revTPSS predicts that Na2ZnGe2Se6 in I4/mcm, tetragonal has a volume of 26.1 Å³/atom. Experiment gives it a volume of 25.62 Å³/atom (293 K, diffraction).
rVV10 predicts that Hg3AsS4Br in P63mc, hexagonal has an energy of formation of -0.20 eV/atom.
AM05 gives 9R-barium ruthenate a lattice constant a of 5.706 Å and a lattice constant c of 21.547 Å. When it is measured, a = 5.737, c = 21.593 Å (9-layer polytype, single crystal, 90 K, single-crystal X-ray diffraction).
vdW-DF-cx predicts that L12 scandium trialuminide has an elastic constant C33 of 187 GPa, an elastic constant C44 of 73.5 GPa and an elastic constant C66 of 73.5 GPa.
GGA-PBEsol gives KV4O10 in Cmcm a lattice constant a of 3.654 Å, a lattice constant b of 11.327 Å and a lattice constant c of 18.980 Å. In the lab, it shows a = 3.678, b = 11.612, c = 18.633 Å (diffraction, on the paper's own axes).
G0W0 and the Bethe-Salpeter equation, for the lowest exciton, which may be dark or indirect gives bismuth tungstate in Pca21, orthorhombic (r2SCAN-optimized structure) a calculated optical gap of 3.33 eV.
vdW-DF3-opt2, Reuss's bound, as under hydrostatic pressure gives manganese metasilicate in P21/c, monoclinic a bulk modulus of 72 GPa. Experiment gives it a bulk modulus of 102 GPa (clinopyroxene P21/c).
GGA-PBEsol predicts that zinc blende boron nitride has a calculated least direct gap of 8.81 eV. In the lab, BN (hexagonal layered, P63/mmc) shows a smallest direct gap of 6.36 eV (film, 300 K, photocurrent excitation spectroscopy).
vdW-DF2 predicts that CoP in Pnma has a volume of 12.8 Å³/atom. Experimentally, it has a volume of 11.66 Å³/atom (diffraction).
revPBE+D3 gives lithium hydride in Fm-3m, cubic a lattice constant a of 3.798 Å. Experiment gives it a = 4.083 Å (298 K, X-ray diffraction).
r²SCAN gives Magnéli phase V5O9 a cohesive energy of 6.16 eV per atom.
vdW-DF3-opt2 predicts that cesium hexafluorohafnate in P-3m1, trigonal (remark: without LO-TO splitting) has a top optical phonon of 577 cm-1.
vdW-DF3-opt2 predicts that Na3Li(SO4)2·6H2O in R3c has a volume of 9.5 Å³/atom.
GGA-PBE gives KB3O5 in P21/c a lattice constant a of 9.514 Å, a lattice constant b of 6.725 Å, a lattice constant c of 21.364 Å and a cell angle β of 94.01 degrees.
r2SCANh gives CeNiC2 in Amm2, orthorhombic a spin moment of Ce of 1.01 μB. In the lab, it shows an ordered moment of 0.25 μB (orthorhombic CeNiC2 type, for Ce, neutron diffraction).
DD-RSH-CAM with spin-orbit coupling predicts that cubic silver phosphate (r2SCAN-optimized structure) has a calculated least direct gap of 3.24 eV.
r2SCAN+D3 predicts that Cu2MnIn in Fm-3m has a spin moment of Mn of 3.94 μB.
BEEF-vdW gives lithium metagermanate in Cmc21, orthorhombic a volume of 11.1 Å³/atom. In experiments on it, the volume is 10.66 Å³/atom (diffraction).
B3LYP gives hübnerite (manganese tungstate) (remark: in its own antiferromagnetic order) a net moment of 0.00 μB/atom.
vdW-DF3-opt2 predicts that LuNi in Pnma, orthorhombic has a lattice constant a of 6.819 Å, a lattice constant b of 4.052 Å and a lattice constant c of 5.281 Å.
BEEF-vdW predicts that scandium aluminate perovskite in Pnma, orthorhombic has a calculated least direct gap of 4.75 eV.
rVV10 gives Nd3Te4 in I-43d, cubic a volume of 32.1 Å³/atom. As measured, it has a volume of 29.95 Å³/atom (diffraction).
rev-vdW-DF2 predicts that Th7Rh3 in P63mc, hexagonal has a lattice constant a of 9.980 Å and a lattice constant c of 6.252 Å. Experimentally, it has a = 10.02 Å (D10_2).
vdW-DF-cx predicts that B33 HfPt in Cmcm, orthorhombic has a volume of 18.3 Å³/atom. Experimentally, HfPt (Pm-3m) has a volume of 16.85 Å³/atom (diffraction).
PET-OMATPES (a learned potential that was trained on r2SCAN), at its own relaxed structure and not DFT's predicts that zinc blende beryllium sulfide in F-43m, cubic has an energy of formation of -1.23 eV/atom. Experimentally, it has a formation enthalpy of -234.3 kJ/mol (298 K).
LAK predicts that chalcopyrite silver gallium sulfide has an isotropic shear modulus of 23.1 GPa, an isotropic Young's modulus of 61.7 GPa, an isotropic Poisson's ratio of 0.339, an elastic constant C11 of 89.6 GPa, an elastic constant C12 of 52.3 GPa and an elastic constant C13 of 54.8 GPa. Experiment gives it a shear modulus of 19 GPa, a Young's modulus of 52 GPa, a Poisson's ratio of 0.37, a C11 of 87.9 GPa (chalcopyrite, Brillouin scattering), a C12 of 56 GPa (average of published measurements) and a C13 of 59.2 GPa (tetragonal, single crystal, 298 K).
HSE06, corrected for spin-orbit coupling gives half-Heusler TiPtSn in F-43m a calculated least direct gap of 2.08 eV.
optB88-vdW predicts that L21 Ni2ZrAl has a net moment of 0.00 μB/atom.
r2SCAN+D4 gives KAg2PS4 in I-42m an energy of formation of -0.59 eV/atom.
SCAN predicts that sapphire (alumina) has an elastic constant C33 of 514 GPa, an elastic constant C44 of 154 GPa and an elastic constant C66 of 172 GPa. When it is measured, the C33 is 498.1 GPa (single crystal, 300 K), the C44 is 147 GPa (corundum, single crystal, adiabatic) and the C66 is 167 GPa (trigonal, single crystal).
r²SCAN predicts that NaCl-type sodium bromide (structure relaxed with r2SCAN+rVV10) (remark: of the electrons alone, at long wavelengths) has a refractive index of 1.66 and a birefringence of 0.000. In the lab, it shows a refractive index of 1.6412 (at 589.3 nm).
PBE0 predicts that potassium lead chloride in P21/c, monoclinic (remark: it relaxed far from the starting structure; the highest of several in any direction) has a LO phonon at Γ of 228 cm⁻¹.